Calculated properties

LiH<sub>4</sub>PCO<sub>3</sub> in P2<sub>1</sub>/c by r²SCAN+D3(BJ)-ATM → mean atomic volume 9.7 A^3/atom [lab value: volume 9.95 Å³/atom (85 K, diffraction)]
TaNb10 in C2/m, +0.5% biaxial strain in the (001) plane by r2SCAN meta-GGA → mean atomic volume 18.0 A^3/atom
anatase TiO<sub>2</sub>, -2% biaxial strain in the (001) plane by Buckingham (force field) → mean atomic volume 11.1 A^3/atom [lab value: unstrained TiO2 (I41/amd): volume 12.01 Å³/atom (diffraction)]
Sr<sub>3</sub>MoO<sub>6</sub> in P2<sub>1</sub>/c, +2% biaxial strain in the (100) plane by DFT (PBEsol) → mean atomic volume 14.8 A^3/atom
ZrO2 in Pbca by rigid-ion Morse (force field) → mean atomic volume 13.3 A^3/atom [lab value: ZrO2 (P21/c): volume 11.70 Å³/atom (diffraction)]
CaAu<sub>2</sub>GeS<sub>2</sub>Se<sub>2</sub> in P2<sub>1</sub>2<sub>1</sub>2 by DFT (PBEsol) → mean atomic volume 23.8 A^3/atom
Rb<sub>3</sub>TaSe<sub>4</sub> in I-43m by SCAN → mean atomic volume 35.7 A^3/atom
In<sub>7</sub>N<sub>3</sub>Sb<sub>2</sub>As<sub>2</sub> in P1 by DFT (PBEsol) → mean atomic volume 23.0 A^3/atom
NaRhF6 in R-3, No. 148 by r2SCAN meta-GGA (remark: doubtful) → mean atomic volume 13.7 A^3/atom
ScPd<sub>6</sub>Te in P4/mmm by DFT-LDA → mean atomic volume 15.4 A^3/atom
CO2 in P42/mnm by r²SCAN+D4 → mean atomic volume 13.5 A^3/atom [lab value: CO2 (Pa-3): volume 14.82 Å³/atom (150 K, diffraction)]
cubic perovskite SrTaO<sub>3</sub> by HSE06 hybrid DFT → mean atomic volume 13.0 A^3/atom
Cu<sub>2</sub>PbGeS<sub>2</sub>Se<sub>2</sub> in C2 by r2SCAN meta-GGA → mean atomic volume 22.7 A^3/atom
ZrPtSi in Pnma, +2.4% uniaxial strain along [100] by optPBE-vdW → mean atomic volume 16.9 A^3/atom [lab value: unstrained ZrPtSi (Pnma): volume 16.17 Å³/atom (295 K, diffraction)]
LaMn2GeSi in I4mm, +1.5% biaxial strain in the (001) plane by MS-PBEl → mean atomic volume 17.9 A^3/atom
UCo<sub>3</sub> in R-3m by CHGNet 0.3.0 (machine-learned potential) → mean atomic volume 13.4 A^3/atom
NaCl-type LaS by HSE06 hybrid DFT → mean atomic volume 25.1 A^3/atom [lab value: volume 24.24 Å³/atom (diffraction)]
Cu2 Hg1 S2 Se1 Sn1 Te1 in Cm by r2SCAN meta-GGA → mean atomic volume 24.3 A^3/atom
Mo<sub>6</sub>PtNi<sub>2</sub> in P-3m1 by HSE06 hybrid DFT → mean atomic volume 14.4 A^3/atom
Hf<sub>8</sub>Ir<sub>4</sub>As<sub>3</sub>P in Cm by PET-OMat-S (machine-learned potential) → mean atomic volume 18.7 A^3/atom
TaWMoN3 in R3, +0.75% uniaxial strain along [0001] by DFT (PBEsol) → mean atomic volume 10.1 A^3/atom
SrEuPd4Sn4 in P4mm by r2SCAN meta-GGA → mean atomic volume 23.0 A^3/atom
Nb<sub>6</sub>AlSnC<sub>2</sub> in Fm-3m by SOGGA → mean atomic volume 15.7 A^3/atom
β-acetonitrile (C2H3N) in Cmc21, +1.5% uniaxial strain along [010] by rVV10 → mean atomic volume 9.6 A^3/atom [lab value: unstrained C2H3N (Cmc21): volume 10.74 Å³/atom (206 K, diffraction)]